DFT results

rhombohedral VGaF₆ in R-3 | DFT (r2SCAN) | volume per atom 12.0 Å3/atom
hexagonal Ca₂Cu₂NAs in P-6m2 | hybrid DFT (HSE06) | lowest optical phonon frequency at Γ (imaginary shown as negative) -164.5 1/cm
Hf2GaC in P63/mmc | optB88-vdW | volume per atom 16.4 Å3/atom
Zn2Sn2AsBiSb2 in C2 | SevenNet-l3i5 (machine-learned potential) | B_0 41 GPa
AgBiO3 in C2/m | DFT (PBEsol) | B_0 81 GPa
Sc3AlN4 in C2/m, +0.75% biaxial strain in the (001) plane | DFT (r2SCAN) | volume per atom 10.8 Å3/atom
orthorhombic LiHfNO in Pmmn | DFT (PBEsol) | CBM effective mass 0.56 m₀
orthorhombic HfVB₄ in Pmma, 2 + 2 superlattice | PBEsol+DMFT | max. long-lived d moment (PM state) 0.343 μB | largest unscreened (instantaneous) d-shell local moment 1.820 μB | quasiparticle mass renormalization 1.297
trigonal MgZn₂O₃ in P3m1 | DFT (PBEsol) | volume per atom 11.9 Å3/atom
monoclinic Rb₂ThSnS₄ in P2/m | HISS+SOC | CBM effective mass 0.70 m₀
monoclinic La₂C₂P₄ClF in Pm | HISS+SOC | volume per atom 22.0 Å3/atom
rhombohedral NiO in R-3m, -3% uniaxial strain along [1-100] | hybrid DFT (HSE06) (remark: doubtful: the k-points may have missed a band edge, or a crossing of bands) | calculated band gap E_g 4.57 eV; vs experiment: unstrained NiO (R-3m): band gap = 4.0 eV (powder, O K-edge x-ray emission and absorption)